Calculated properties

* PbSbAsO6 (space group P312, #149): DFT (PBEsol) calculated smallest valence-to-conduction band gap at the same k-point 2.365 eV
* Cu3Sb2P4 (space group P-43m, #215): MACE-MPA-0 (machine-learned potential) Voigt–Reuss–Hill shear modulus 16.33 GPa, E_VRH 45.14 GPa, elastic constant C11 82.44 GPa, elastic constant C12 54.95 GPa, elastic constant C44 18.31 GPa, VRH Poisson's ratio 0.383
* Mn2PI (space group Cm), -3% uniaxial strain along [100]: DFT (r2SCAN) net magnetization 0.00 μB/atom
* PtPdSi2 (space group Pmn21, #31), external pressure of 6 GPa: DFT (PBE) electronic DOS in a window of about ±0.2 eV centered on the Fermi energy 0.234 states/eV per atom
* Zn2SeTe (space group R3m, #160), biaxially strained by -2% in the (0001) plane: DFT (PBE) wavenumber of the lowest-lying optical phonon at the Brillouin zone centre (negative if imaginary) 45.60 1/cm
* AlN (space group Fm-3m, #225): DFT (PBEsol) ρ 4.102 g/cm³, mean NN distance 2.024 Å, lattice parameter a 4.049 Å, minimum distance from Al to any other atom 2.024 Å [measured: a = 4.045 Å (powder); AlN (P63mc): density 3.2 g/cm³ (theoretical density)]
* CrTiN2 (space group P4/mmm, #123): MACE-MPA-0 (machine-learned potential) wavenumber of the lowest-lying optical phonon at the Brillouin zone centre (negative if imaginary) 91.95 1/cm
* WSnTe4 (space group P3m1): vdW-DF-cx electronic DOS in a window of about ±0.2 eV centered on the Fermi energy 0.574 states/eV per atom
* Fe2SeTe (space group P-6m2), +1.5% uniaxial strain along [1-100]: DFT (PBEsol) lattice parameter a 3.918 Å, lattice constant c 4.923 Å, ρ 8.159 g/cm³, mean NN distance 2.453 Å, shortest Te nearest-neighbour distance 2.589 Å, maximum distance from Te to its first-shell neighbors 2.600 Å
* TiMoN2 (space group P-6m2, #187), [0001] axis strained uniaxially by +0.5%: PET-MAD-S 1.6 (machine-learned potential) mean atomic volume 9.9 Å^3/atom
* In2Ga2AlN5 (space group C2221): DFT (PBE) calculated electronic band gap 0.68 eV
* CrNbO4 (space group I-4m2), +1% biaxial strain in the (110) plane, other dimensions held: DFT (PBEsol) (remark: doubtful: differences from other cells or methods may come from unequal k-meshes, smearings or other settings) maximum spin magnetic moment on a single atom 2.345 μ_B
* CdSc2PbO6 (space group P-6m2): DFT (PBE) E_f -1.94 eV/atom
* Ge2SnSiO8 (space group Pm, #6), biaxially strained by -1% in the (001) plane: DFT (PBEsol) lattice parameter a 4.402 Å, unit-cell edge length b 2.896 Å, lattice constant c 9.068 Å, ρ 6.034 g/cm³, mean NN distance 1.865 Å, shortest Ge nearest-neighbour distance 1.884 Å
* Ti2Ta2Co5Ni (space group P4mm), -1% uniaxial strain along [001]: DFT (PBEsol) electronic DOS in a window of about ±0.2 eV centered on the Fermi energy 1.115 states/eV per atom, spin polarization P close to the Fermi level -3.62 %, maximum spin magnetic moment on a single atom 1.091 μ_B, energy difference ΔE with respect to the unstrained lattice 0.344 meV/atom, σ (uniaxial, tension positive) -0.729 GPa
* ZnSn5O6 (space group Cm, #8): r²SCAN+rVV10 (remark: doubtful: it includes the strain energy of another functional's geometry) E_f -1.44 eV/atom
* Ca2BiTaO6 (space group I4/m, #87): DFT (r2SCAN) average electron effective mass 0.65 mₑ
* Ti2MnIr (space group P4/mmm, #123), constrained to the Ti2MnCo lattice: DFT (LDA) calculated electronic band gap 0.00 eV
* CaCO3 (space group Pnma), +2.4% biaxial strain in the (001) plane, other dimensions held: DFT (r2SCAN) energy difference ΔE with respect to the unstrained lattice 7.112 meV/atom, average in-plane stress (tensile positive) 4.107 GPa
* 6H-GeC, initial symmetry P63mc: DFT (r2SCAN) E_f 0.31 eV/atom
* FeRh2Pd (space group P4mm, #99), constrained to the FeCo2Pd lattice: DFT (PBEsol) electronic DOS in a window of about ±0.2 eV centered on the Fermi energy 1.247 states/eV per atom, avg. Fermi velocity vF 3.148 10⁵ m/s, spin polarization P close to the Fermi level -4.75 %, maximum spin magnetic moment on a single atom 2.522 μ_B
* Ti2CN (space group P-3m1, #164), constrained to the Zr2CN lattice: PET-MAD-S 1.6 (machine-learned potential) wavenumber of the lowest-lying optical phonon at the Brillouin zone centre (negative if imaginary) -210.0 1/cm
* Al3B5N8 (space group Cm, #8), [100] axis strained uniaxially by +2%: PBEsol+D3(BJ) (remark: doubtful) directionally averaged hole effective mass (harmonic mean) 0.771 mₑ
* Pb3SnSeTe3 (space group P4/mmm, #123), [110] axis strained uniaxially by +1%: SCAN mean atomic volume 32.7 Å^3/atom
* MgZnO2 (space group P4/mmm), +1% biaxial strain in the (001) plane: WC mean atomic volume 9.7 Å^3/atom
* Ga4Te2SeS (space group P3m1, #156): SCAN directionally averaged hole effective mass (harmonic mean) 0.222 mₑ
* NiAgCu2 (space group R-3m, #166): DFT (PBEsol) E_f 0.12 eV/atom
* Fe2PtPd (space group Pmmm, #47), constrained to the Fe2PtNi lattice: WC electronic DOS in a window of about ±0.2 eV centered on the Fermi energy 0.621 states/eV per atom, avg. Fermi velocity vF 4.525 10⁵ m/s, spin polarization P close to the Fermi level -23.42 %, maximum spin magnetic moment on a single atom 2.680 μ_B
* BaGeO3 (space group P63mc, #186): MACE-MPA-0 (machine-learned potential) wavenumber of the lowest-lying optical phonon at the Brillouin zone centre (negative if imaginary) 60.50 1/cm
* PbSnO2 (space group P4/nmm), +1.6% biaxial strain in the (001) plane: PBE+D3(BJ) lattice parameter a 3.994 Å, lattice constant c 9.661 Å, ρ 7.711 g/cm³, mean NN distance 2.308 Å, shortest Pb nearest-neighbour distance 2.332 Å, maximum distance from Pb to its first-shell neighbors 2.332 Å
* Pb2ZrRuO6 (space group Fm-3m, #225), constrained to the Ba2ZrRuO6 lattice: SCAN electronic DOS in a window of about ±0.2 eV centered on the Fermi energy 0.631 states/eV per atom, maximum spin magnetic moment on a single atom 0.000 μ_B
* HfSiC2 (space group P3m1, #156), 12% unlike-species pairs, P3m1 ordering: optB88-vdW E_f -0.25 eV/atom